## BaCd<sub>2</sub>P<sub>2</sub> (P-3m1), (11-20)-plane biaxial strain: -0.5%
PBE results
volume: 25.9 Å³ per atom

## rutile magnesium difluoride (P4<sub>2</sub>/mnm), (001)-plane biaxial strain: +1.5%
PBEsol results
calculated band gap: 6.59 eV
measured: unstrained MgF2 (P42/mnm): band gap 12.4 eV (reflectance)

## Ru2PtAg (P3m1), -1.5% biaxial strain in the (0001) plane
PET-MAD-S 1.6 (machine-learned potential) results
energy relative to the unstrained cell: 10.72 meV/atom
mean in-plane stress, positive in tension: -8.000 GPa

## chromic fluoride (R-3c), (0001)-plane biaxial strain: +3.6%
r2SCAN results
volume: 12.1 Å³ per atom

## TiNbAl6 (C2/m), -2% biaxial strain in the (100) plane
LDA results
volume: 14.8 Å³ per atom

## SnBi (Cmce)
RPBE results
calculated band gap: 0.00 eV

## β-indium(II) selenide
optB86b-vdW results
calculated band gap: 0.30 eV
measured: band gap 1.34 eV (as the energy of the lowest free exciton, at 17 K, by optical absorption, on a single crystal)

## SrLa<sub>2</sub>Sn<sub>3</sub>O<sub>9</sub> (P-3m1)
PBEsol results
calculated band gap: 0.00 eV

## Ti<sub>2</sub>MoN<sub>3</sub> (P-3m1)
PET-OMAD-S (machine-learned potential) results
elastic constant C44: 157.5 GPa
Poisson's ratio (Hill average): 0.312
longitudinal speed of sound in a polycrystal: 8.090 km/s
transverse speed of sound in a polycrystal: 4.227 km/s
elastic Debye temperature: 665.6 K

## columbium carbide (P-6m2)
PBEsol results
density of states within about 0.2 eV of the Fermi level: 0.831 states/eV per atom
mean Fermi velocity: 3.627 10⁵ m/s

## Mo<sub>2</sub>S<sub>2</sub>SeTe, freestanding sheet
LDA results
energy of formation: -0.72 eV per atom

## Ga3BAs4 (R3m)
PBEsol results
volume: 20.4 Å³ per atom

## Ga<sub>2</sub>ScAlO<sub>6</sub> (R-3)
HSE03 results
calculated band gap: 5.29 eV

## ordered Mg<sub>0.5</sub>Hg<sub>0.5</sub>S (P4/mmm)
PET-OMat-S (machine-learned potential) results
energy of formation: -0.64 eV per atom

## ordered MgCl<sub>0.5</sub>Br<sub>1.5</sub>, freestanding sheet
HSE06 results
ionization potential: 8.18 eV

## AsB<sub>3</sub>O<sub>6</sub> (C2), +3% axial strain in the [001] direction
GW (G0W0@PBE) results
calculated band gap: 6.77 eV

## ZnZrO<sub>2</sub>Se (P4/mmm)
LDA results
density of states within about 0.2 eV of the Fermi level: 0.261 states/eV per atom

## AlCu (R-3m), (10-10) in-plane biaxial strain of +2.4%, no out-of-plane cell relaxation
PBE results
mean distance to the nearest neighbour: 2.652 Å
shortest distance from Al to its first shell of neighbours: 2.652 Å
longest distance from Al to its first shell of neighbours: 2.849 Å

## SnGeSeTe (Amm2), -2.25% biaxial strain in the (001) plane
SevenNet-l3i5 (machine-learned potential) results
volume: 27.5 Å³ per atom

## Ga<sub>4</sub>Cl<sub>7</sub> (R-3m), at 2 GPa
r2SCAN results
mean electron mass: 0.63 electron masses

## WPt (P4/mmm)
PBEsol results
density of states within about 0.2 eV of the Fermi level: 0.717 states/eV per atom
mean Fermi velocity: 4.661 10⁵ m/s

## ZrCo<sub>6</sub>Ge<sub>3</sub>Si<sub>3</sub> (P-6m2)
r2SCAN results
energy of formation: -0.31 eV per atom

## NbW<sub>3</sub>Se<sub>4</sub>Te<sub>4</sub> (P3m1)
r2SCAN+rVV10 results
energy of formation: -0.41 eV per atom

## TaVCN (P-6)
PET-OMat-S (machine-learned potential) results
shear modulus (Hill average): 131.2 GPa
Young's modulus (Hill average): 340.2 GPa
elastic constant C11: 423.4 GPa
elastic constant C12: 227.4 GPa
elastic constant C13: 150.3 GPa
elastic constant C33: 607.0 GPa

## aluminium nitride (P6<sub>3</sub>/mmc), ε = +1.5% along [11-20], all other strain components zero
PBE results
calculated band gap: 4.66 eV
measured: unstrained AlN (hexagonal): band gap 6.2 eV (300 K, direct)

## LiNbO3-type manganese metatitanate, (0001) in-plane biaxial strain of +3%, no out-of-plane cell relaxation
PBE results
net moment: 0.00 μB per atom

## SnO, sheet, +1% biaxial strain in its plane
PBEsol results
lowest optical phonon at the zone centre (negative if imaginary): 104.4 cm⁻¹

## Ni<sub>3</sub>HgC (Pm-3m)
MACE-MPA-0 (machine-learned potential) results
shear modulus (Hill average): 62.85 GPa
Young's modulus (Hill average): 168.6 GPa
elastic constant C11: 270.4 GPa
elastic constant C12: 131.1 GPa
elastic constant C44: 58.68 GPa

## Ag<sub>2</sub>TaNbO<sub>6</sub> (C2/c)
PBE results
volume: 14.6 Å³ per atom

## In<sub>3</sub>Ga<sub>2</sub>AlN<sub>6</sub> (Cm)
PBE results
mean electron mass: 0.08 electron masses

## CdIn<sub>4</sub>As<sub>4</sub>S (R3m), (10-10)-plane biaxial strain: +1.5%
r2SCAN results
volume: 28.5 Å³ per atom

## WC-type niobium(III) nitride (P-6m2), (0001)-plane biaxial strain: +0.75%
PBEsol results
remark: without LO-TO splitting
top optical phonon: 539 cm⁻¹